Simulation summary

At the DFT-r2SCAN level, a W substitutional on Ta in TaPd (P4/nmm) (1 in every 16 substituted) shows an a of 3.289 Å, a lattice parameter c of 6.039 Å, a mean distance between the dopant and its 14 nearest neighbours of 2.960 Å and a volume change per atom of -0.376 %.
At the PET-OMAD-S (machine-learned potential) level, a neutral Mg vacancy (site 1 of 3) in Mg2ZrPt3 (P-3m1) (36-atom cell, from the pure elements) shows a formation energy E_f of 2.70 eV.
According to DFT-HSE06, KBa2BiO5 (Immm) has an a of 4.271 Å, a unit cell dimension b of 6.482 Å, a lattice parameter c of 12.14 Å, a D_calc of 5.956 g/cm^3, an average nearest-neighbor distance of 2.329 Å and a separation of the closest pair of atoms of 2.095 Å.
At the DFT-PBEsol level, WIr(110) surface (P4/mmm) (t_film = 7.8 Å) shows a γ_surf of 3.82 J/m^2.
According to PET-OMAD-S (machine-learned potential), a Sc substitutional on Nb in A15 Nb3Au (1 in every 24 substituted) has an energy of substitution of -0.46 eV.
According to HSE12, a neutral C interstitial in Ca3HfPd4 (P4/mmm) (cell size N_atoms = 32) has a DOS near EF (about ±0.4 eV) of 0.349 states/eV per atom.
According to DFT-HSE06, TaV5Cr2 (I4/mmm) has a DOS near EF (about ±0.4 eV) of 0.860 states/eV per atom, a maximum zone-centre vibrational frequency of the computational cell of 336.9 cm-1 and an alloy formation enthalpy from the P4/mmm parent compounds V3Cr and Ta3Cr of 27.49 meV atom⁻¹.
According to DFT-r2SCAN, Ba2SiSeS4 (Cm) has an alloy formation enthalpy from the Cm parent compounds Ba2SiSe5 and Ba2SiS5 of 3.271 meV atom⁻¹.
At the DFT-r2SCAN level, CoNiCu4 (Cm) shows a lowest q = 0 optical phonon frequency ν_opt (minus sign if imaginary) of 85.45 cm-1.
At the GAM level, a Li substitutional on Ni in NiCuSn2 (Pmma) (1 in every 8 substituted) shows a DOS near EF (about ±0.4 eV) of 0.457 states/eV per atom.
According to DFT-HSE06, La3NTe3 (C2/m) has a theoretical largest gap near EF of 1.816 eV and a theoretical gap between the highest occupied and lowest unoccupied levels of 1.816 eV.
According to r2SCAN+rVV10, A15 trimolybdenum silicide (Pm-3n) has a DOS near EF (about ±0.4 eV) of 0.460 states/eV per atom.
At the vdW-DF3-opt1 level, MgHfBi(100) surface (P4/nmm) (t_film = 8.7 Å) (remark: doubtful: it includes the strain energy of another functional's geometry) shows a γ_surf of 1.18 J/m^2.
According to BEEF-vdW, TaNi2Ge3 (P4/mmm) has a V/N of 14.8 A^3/atom.
At the DFT (LDA) level, a two-dimensional crystal of WV3Se8 (Cm) (N = 2 layers) shows a DOS near EF (about ±0.2 eV) of 0.690 states/eV per atom and a largest atomic spin magnetic moment of 0.465 μB.
According to PET-MAD-S 1.6 (machine-learned potential), ordered Cd0.25Hg0.75Te (I-42m) has an elastic stiffness coefficient c44 of 15.33 GPa, a Hill-averaged Poisson ratio of 0.390, an isotropic aggregate VP of 2.655 km s⁻¹, a transverse wave speed cT in a polycrystalline solid of 1.127 km s⁻¹ and a Debye temperature ΘD from the average sound velocity of 115.5 K.
Experimentally, Er2Si2O7 (C2/m) has an ordered moment of 6.61 μB (for Er, at 0.32 K, by neutron diffraction, on a powder). According to DFT-HSE06, C-type erbium disilicate has a largest atomic spin magnetic moment of 2.957 μB.
At the vdW-DF2 level, a neutral Al vacancy (site 1 of 3) in Y2Pt3AuAl4 (P-4m2) (30-atom cell) shows a DOS near EF (about ±0.4 eV) of 0.596 states/eV per atom.
At the DFT-PBEsol level, TiIr2RhAl4(11-20) surface (R-3m) (t_film = 10.7 Å) (remark: not the ground state) shows a workfunction of 4.64 eV.
At the PET-MAD-S 1.6 (machine-learned potential) level, an In substitutional on Ti in L10 titanium aluminide (1 in every 16 substituted) shows an energy of substitution of 1.01 eV.
According to r2SCAN+rVV10, a Sb substitutional on Se (site 1 of 3) in wurtz-stannite MgCu2SiSe4 (1 in every 16 substituted) (remark: doubtful: it includes the strain energy of another functional's geometry) has an energy of substitution of 2.08 eV.
Experimentally, bulk Mn3Pt (cubic L1_2, Pm-3m) has a band gap of 0 eV (metallic, no gap). At the DFT-HSE06 level, Mn3Pt(311) surface (Pm-3m) (t_film = 4.3 Å) shows a theoretical energy gap of 0.00 eV.
According to PET-OMat-S (machine-learned potential), Sn substituting for Sb (site 4 of 6) in In5Al3Sb8 (Amm2) (1 in 16) has an energy of substitution of 0.70 eV.
According to DFT-PBEsol, Sr2CuFeO3S (P4/nmm) (remark: doubtful: a reported test of magnetic order or of stability may not show what is said of it) has a magnetic moment per atom of 0.53 μB/atom.